rutile GeO2 (space group P42/mnm), ε_biax = -1% in the (001) plane by RPBE => mean atomic volume 10.1 Å^3/atom; vs lab value: unstrained GeO2 (P42/mnm): volume = 9.21 Å³/atom (diffraction)
Hf2ZrSnS8 (space group I-42m) by SevenNet-0+D3(BJ) (machine-learned potential) => mean atomic volume 20.2 Å^3/atom
MgSnO2 (space group R3m) by DFT-PBE => mean atomic volume 15.2 Å^3/atom
EuCu2P4 (space group Fddd) by PBE+U => mean atomic volume 18.3 Å^3/atom